DFT results

NH4NiBr3 (I4/mcm) was studied in DFT-r2SCAN, where its maximum local magnetic moment equals 1.46 Bohr magnetons, its μ0M equals 0.00 T and its min(E_non-FM) − EFM equals -211 meV per magnetic atom. Within DFT-r2SCAN, BaCo2P2O8 (P-3) is found to have a maximum local magnetic moment of 2.44 Bohr magnetons, a μ0M of 0.00 T and a min(E_non-FM) − EFM of -3 meV per magnetic atom. AuLa2I2 (R-3m) was studied in r²SCAN+rVV10, where its maximum local magnetic moment equals 0.11 Bohr magnetons, its μ0M equals 0.05 T, its magnitude of the spin polarization at the Fermi level equals 34 % and its min(E_non-FM) − EFM equals 11 meV per magnetic atom. Cs3CoO5 (Imma) was studied in r²SCAN+U, where its maximum local magnetic moment equals 2.83 Bohr magnetons, its μ0M equals 0.00 T and its min(E_non-FM) − EFM equals -284 meV per magnetic atom. CuNiBO3F (Pna21) was studied in r²SCAN+U (remark: the magnetic order is undecided), where its maximum local magnetic moment equals 1.72 Bohr magnetons, its μ0M equals 0.17 T and its min(E_non-FM) − EFM equals -6.1 meV per magnetic atom. Within DFT-r2SCAN, TlGd2SrN (P4/mmm) is found to have a maximum local magnetic moment of 7.04 Bohr magnetons, a μ0M of 0.00 T, a magnitude of the spin polarization at the Fermi level of 0.0 % and a min(E_non-FM) − EFM of -48 meV per magnetic atom. Os3Ta2Y (P4mm) was studied in DFT-r2SCAN, where its maximum local magnetic moment equals 0.13 Bohr magnetons, its μ0M equals 0.02 T, its magnitude of the spin polarization at the Fermi level equals 0.0 % and its min(E_non-FM) − EFM equals 2 meV per magnetic atom. In the lab, Mn7LaO12 (C2/m) shows a net moment of 0.2 μB/atom (a remanent moment, at a low temperature, by magnetisation measurements, on a polycrystal). In the lab, Mn7LaO12 (monoclinic quadruple perovskite I2/m, C2/m) shows an ordered moment of 3.86 μB (for Mn, 1.5 K, neutron powder diffraction). Within DFT-r2SCAN, cubic quadruple perovskite Mn7LaO12 is found to have a maximum local magnetic moment of 3.41 Bohr magnetons, a μ0M of 1.57 T and a magnitude of the spin polarization at the Fermi level of 100 %.